formula & symmetry & experimental value & method & cell volume per atom [Å³ per atom] \\
\hline
RhCuGa$_2$ & P4$_2$22, No. 93 & - & r2SCAN+rVV10 & 13.3 \\
AgAlSnSe4 & I-4 & - & HSE06 & 27.7 \\
TiTe$_3$ & P2$_1$/m, No. 11 & - & vdW-DF-cx & 26.2 \\
Ni4MnRe4As2TeO28 & P312 & - & r2SCAN+U+rVV10 & 12.2 \\
Li14MnN5 & Cmmm & - & PBE0 & 10.9 \\
Ta$_2$AlC MAX phase & P6$_3$/mmc, No. 194 & - & r²SCAN & 14.2 \\
NaGaSi$_2$O$_6$ & Pbcn, No. 60 & NaGaSi2O6 (C2/c): volume 10.43 Å³/atom (295 K, diffraction) & r²SCAN & 10.4 \\
Si$_4$BiAsH$_4$ & R3m, No. 160 & - & HSE06+D3 & 18.2 \\
GaZr$_6$N$_4$ & Cmcm, No. 63 & - & r²SCAN & 14.3 \\
Mg$_2$Be$_3$Te$_5$ & P2$_1$, No. 4 & - & r2SCAN+rVV10 & 26.4 \\
CoSiO$_3$ & R$\bar{3}$, No. 148 & CoSiO3 (Pbca): volume 10.62 Å³/atom (diffraction) & r2SCAN+U & 9.0 \\
CdAs2O6 & P-31m & volume 10.91 Å³/atom (293 K, diffraction) & r²SCAN & 11.1 \\